GGA-PBEsol predicts that Sr2CuCrO3S in Pmmn (spins 90° spiral) has a largest atomic spin magnetic moment of 2.597 μB and a magnetic energy difference ΔE vs. the FM-start calculation of -7.135 meV per Cr atom.
GGA-PBEsol predicts that CrSnO2 in P6_3/mmc (spins up-down-up-down) has a largest atomic spin magnetic moment of 2.830 μB, a magnetic energy difference ΔE vs. the FM-start calculation of 3.466 meV per Cr atom and an electronic DOS in a window of about ±0.4 eV centered on the Fermi energy of 0.183 states/eV per atom.
HSE03 gives WCr2PtP in P4/mmm a largest atomic spin magnetic moment of 3.280 μB.
r2SCAN meta-GGA predicts that MnFe3Se4 in P-42m has a largest atomic spin magnetic moment of 3.839 μB.
PBEsol+U gives cubic Mn3B7O13Br boracite (spins 120° order) a largest atomic spin magnetic moment of 4.163 μB and an E − E(FM start) of -0.649 meV per Mn atom.
DFT-LDA gives CdCoAl4O8 in F-43m a largest atomic spin magnetic moment of 2.357 μB.
HSE06 hybrid DFT gives Ti3Ru in Fm-3m (at 10 GPa) a largest atomic spin magnetic moment of 1.370 μB.
PBEsol+SOC gives FeCuAl in P4/nmm (spins up-up-down-down) a largest atomic spin magnetic moment of 1.570 μB, a magnitude of the largest atomic orbital magnetic moment of 0.048 μB and a total energy with respect to the ferromagnetically initialised state of 133.7 meV per Fe atom.
r2SCAN meta-GGA gives KRhF6 in R-3 (+2% biaxial strain in the (10-10) plane) a largest atomic spin magnetic moment of 1.262 μB, a strain energy of 0.016 meV per atom and a half-trace of the in-plane stress tensor (compression negative) of 0.737 GPa.
DSH predicts that LiFeSn2O6 in R3 (spins up-up-down) has a largest atomic spin magnetic moment of 4.392 μB.
TM gives CoMn2TaO6 in P1 a largest atomic spin magnetic moment of 4.158 μB.
r²SCAN0 gives C14H10Br4FeS9 in P-1 (at 2 GPa) a largest atomic spin magnetic moment of 4.077 μB.
HSE06 hybrid DFT gives Ba2MnO4 in I4/mmm a largest atomic spin magnetic moment of 2.942 μB.
r2SCAN meta-GGA predicts that BiCrO3 in R3c (remark: not the ground state) has a largest atomic spin magnetic moment of 2.838 μB. In the lab, BiCrO3 (C2/c) shows an ordered moment of 2.55 μB (for Cr, by neutron diffraction).
PBEsol+U predicts that CuV2O6 in P-1 (-2.4% biaxial strain in the (001) plane, other dimensions held) has a largest atomic spin magnetic moment of 0.674 μB. When unstrained CuV2O6 (triclinic, P-1) is measured, the ordered moment is 0.7 μB (for Cu, 0 K, powder neutron diffraction with NMR extrapolation).
SOGGA11 predicts that CoC4N2H4Cl2 in Cmmm has a largest atomic spin magnetic moment of 0.909 μB.
BEEF-vdW predicts that BaSrMnZn2As2O2 in I4mm (+0.5% biaxial strain in the (001) plane) has a largest atomic spin magnetic moment of 4.253 μB.
DFT-LDA gives Rb4RuO4 in C2/m a largest atomic spin magnetic moment of 1.213 μB.
N12 gives Gd6UO12 in R-3 a largest atomic spin magnetic moment of 6.735 μB.
HISS predicts that C4H16Cl4FeN2 in P2_1/c (at 1.5 GPa) has a largest atomic spin magnetic moment of 3.586 μB.
OFR2 gives Li2CrCl4 in C2/m a largest atomic spin magnetic moment of 3.685 μB.
GGA-PBEsol predicts that MnRuPt6 in Fm-3m has a largest atomic spin magnetic moment of 3.912 μB.
HSE12 predicts that a two-dimensional (2D) nanosheet of PuBr3 has a largest atomic spin magnetic moment of 4.989 μB.
GGA-PBEsol gives NaMnO2 in P2/c (-1.5% uniaxial strain along [001]) a largest atomic spin magnetic moment of 3.425 μB, a strain energy of 0.899 meV per atom and a uniaxial tensile stress (negative in compression) of -1.678 GPa. Experiment gives unstrained NaMnO2 (C2/m) an ordered moment of 2.92 μB (for Mn, neutron powder diffraction).
LAK gives Mg4MnCd3S4Te4 in Cm (+4.5% uniaxial strain along [010], other dimensions held) a largest atomic spin magnetic moment of 4.452 μB.
PBEsol+U predicts that Mg3ZnV2O8 in R-3m has a largest atomic spin magnetic moment of 1.148 μB.
AM05 gives InCrGaF6 in C2 a largest atomic spin magnetic moment of 3.713 μB.
GGA-PBEsol gives MgReF6 in R-3 (at 10 GPa) (remark: doubtful: two programs disagree under PBEsol) a largest atomic spin magnetic moment of 2.483 μB.
AM05 gives Mn2CuGe in P4/mmm (spins 90° spiral) a largest atomic spin magnetic moment of 2.584 μB and an E − E(FM start) of 54.35 meV per Mn atom.
r2SCAN meta-GGA gives AgSmSe2 in R-3m a largest atomic spin magnetic moment of 5.128 μB.
HSE06+D3(BJ) predicts that CuAgIrBr6 in R3 (-2.4% biaxial strain in the (0001) plane) has a largest atomic spin magnetic moment of 0.374 μB.
r2SCAN meta-GGA gives TiVO3 in R3c (remark: not the ground state) a largest atomic spin magnetic moment of 2.294 μB.